crystal & symmetry & system & experiment & method & remark & result \\
\hline
tantalum disulfide (TaS2) & - & Bi_Ta in a sheet, 1 in every 12 substituted & - & PBEsol & - & lattice constant a 3.399 Å; height between the outermost atoms 3.074 Å; mean distance from the doped site to its 6 nearest neighbours 2.657 Å; change in area per atom 4.163 % \\
In2AlP2As(010) & Cm & slab thickness = 10.3 Å & - & LDA & doubtful: it includes the strain energy of another functional's geometry & surface energy 0.80 J/m² \\
monoclinic zirconia(010) & - & slab thickness = 5.2 Å & bulk ZrO2 (P21/c): band gap 5.5 eV & HSE06 & doubtful: the cell's symmetry or starting geometry may have kept it from a lower structure & calculated band gap 3.27 eV \\
Lu2TaNbO8 & Immm & - & - & r²SCAN & - & formation energy -3.39 eV per atom \\